Simulation summary

With rMS-RPBEl, we obtain for BFe (#63) a DOS near E$_F$ (about ±0.4 eV) of 0.627 states/eV per atom, a spin polarization P close to the Fermi level of -41.31 % and a maximum local spin moment of 1.442 Bohr magnetons. In experiments on BFe (Pnma), the ordered moment is 1.1 μB (for Fe, 4 K, magnetisation).
Calculations on Sb$_\text{Si}$ in HfSiW (#62) (1-in-8 replacement) with AM05 yield a DOS near E$_F$ (about ±0.4 eV) of 0.452 states/eV per atom.
Calculations on Au$_\text{Cu}$ in CoCuPt$_4$W$_2$ (#47) (1-in-4 replacement) with optB88-vdW yield a DOS near E$_F$ (about ±0.4 eV) of 1.251 states/eV per atom, a M$_{tot}$ per cell of 0.008 Bohr magnetons and a maximum local spin moment of 1.322 Bohr magnetons.
Calculations on Sc$_\text{Ge}$ in Ge$_3$Y$_5$ (#193) (doped with 16.7% scandium) with PBEsol yield a DOS near E$_F$ (about ±0.4 eV) of 0.899 states/eV per atom.